According to r²SCAN, Ti5Na4O12 in P-3 has a V/N of 11.1 Å³/atom. Measurements on Ti5Na4O12 (P3) find a volume of 11.15 Å³/atom (295 K, diffraction).
According to r2SCAN+rVV10, PbFCl-type BaBrF has a V/N of 24.9 Å³/atom. Experiment gives it a volume of 25.20 Å³/atom (diffraction).
At the r²SCAN level, NbKTe2 in P6_3/mmc shows a V/N of 28.4 Å³/atom.
According to r²SCAN, YLuSb2 in R-3m has a V/N of 29.0 Å³/atom.
At the rev-vdW-DF2 level, ThTe4 in I4/mmm shows a V/N of 31.9 Å³/atom.
At the r²SCAN level, Ba2K in P6_3/mmc shows a V/N of 75.6 Å³/atom.
According to r2SCAN+rVV10, hexagonal Y2O2S has a V/N of 16.3 Å³/atom.
At the GGA-PBEsol level, ferroelectric TaLiO3 in R3c shows a V/N of 10.5 Å³/atom. As measured, it has a volume of 10.56 Å³/atom (diffraction).